Computed values

| formula | symmetry | system | observed | theory | remark | average volume per atom [Å³ per atom] |
|---|---|---|---|---|---|---|
| Y6CN2O3 | C2/m | - | - | BEEF-vdW | - | 14.8 |
| elpasolite-type NaK₂GaF₆ | Fm3̄m | - | - | optB88-vdW | - | 14.2 |
| InGaBi2S2 | Cm | - | - | LDA | - | 26.9 |
| tetragonal GaAl₂N₃ | I4/mmm | - | - | PBEsol | - | 8.7 |
| ReO3-type ScF₃ | - | - | volume 16.15 Å³/atom (300 K, diffraction) | r²SCAN+D3(BJ) | - | 16.3 |
| tetragonal LiLaCoAl₂ | P4/mmm | - | - | LDA | - | 18.4 |
| rhombohedral ordered Ge₀.₇Si₀.₃ | R3m | - | - | Tersoff (force field) | - | 21.8 |
| tetragonal Cu₂GaBO₄ | I4̄ | - | - | HSE06 | - | 9.8 |
| La2H2Te2SeS | Pm | - | - | N12-SX | - | 27.4 |
| tetragonal K₂Ba₂BiSb | P4̄m2 | -0.75% biaxial strain in the (100) plane | - | r2SCAN | - | 47.4 |
| monoclinic La₂HfZrO₇ | Cm | at 10 GPa | - | PET-MAD-S 1.6 (machine-learned potential) | - | 12.8 |
| orthorhombic ordered Ta₀.₅Nb₀.₅N | Amm2 | - | - | r²SCAN+rVV10 | doubtful: the pseudopotential, basis or grid may have caused an error | 10.7 |
| tetragonal AuGaSe₂ | P4₂/m | +1% biaxial strain in the (110) plane | - | LDA | - | 27.2 |
| Ge4As3P | I4mm | - | - | LDA | - | 18.9 |
| orthorhombic Sr₂YScAg₄Zn₂ | C222 | - | - | r2SCAN | - | 24.5 |
| rhombohedral ordered Mg₀.₂Cd₀.₂Hg₀.₆Se | R3m | - | - | PET-OMat-S (machine-learned potential) | - | 29.8 |
| cubic Hf₃SnO₈ | P4̄3m | - | - | HSE06 | - | 10.9 |
| rhombohedral Li₅HF₄ | R3̄m | +2% biaxial strain in the (0001) plane | - | r2SCAN | - | 8.2 |
| rhombohedral NaAg₂InCl₆ | R3 | - | - | MACE-MPA-0 (machine-learned potential) | - | 25.8 |
| monoclinic AgInGeTe₂S₂ | C2 | - | - | MS-B86bl | - | 30.3 |
| MgAl₂O₄ spinel | Fd3̄m | - | volume 9.45 Å³/atom (diffraction) | B1WC | - | 9.3 |
| MgIn3 | I4/mmm | - | - | PET-OMAD-S (machine-learned potential) | - | 23.9 |
| MgY2Zn | P4/mmm | - | - | HSE06 | - | 25.5 |
| zincblende AlAs | F4̄3m | - | volume 22.67 Å³/atom (diffraction) | PET-MAD-S 1.6 (machine-learned potential) | - | 22.9 |